DFT results

compound, symmetry, case, method, volume per atom [A^3/atom], observed
WMoSe2Te2, Imm2, -, PBE+D3(BJ), 22.1, -
WNb6, "Fmmm, No. 69", under uniaxial strain of -1.2% in the [100] direction, MACE-MPA-0 (machine-learned potential), 17.9, -
Fe2Pt3Pd3, "P4mm, No. 99", (001) in-plane biaxial strain of +2.4%, DFT (PBEsol), 14.4, -
Ba2HfO4, "I4/mmm, No. 139", at 12 gigapascals, DFT (PBE), 15.7, -
InP, "P63/mmc, No. 194", -, DFT (PBE), 21.6, InP (F-43m): volume = 25.41 Å³/atom (diffraction)
BaSrOSe, P4/mmm, at 4 GPa, DFT (PBE), 25.6, -
pre-perovskite PbTiO3, "I4/m, No. 87", -, DFT (PBEsol), 14.5, "volume = 14.65 Å³/atom (293 K, diffraction)"
ordered Si2.5Ge0.5C2, "Cm, No. 8", -, PET-OMAD-S (machine-learned potential), 11.9, -
ordered Hf0.5Zr0.5Se2, "P21/m, No. 11", -, DFT (PBE), 23.6, -
Ga6AlN7, "C2/m, No. 12", (100) in-plane biaxial strain of +0.5%, DFT (PBE), 9.6, -
cubic Cs3Sb, "Fm-3m, No. 225", under uniaxial strain of -1% in the [110] direction, DFT (r2SCAN), 49.0, -
wurtzite ZnS, "P63mc, No. 186", -, DFT (PBEsol), 19.2, volume = 19.81 Å³/atom (diffraction)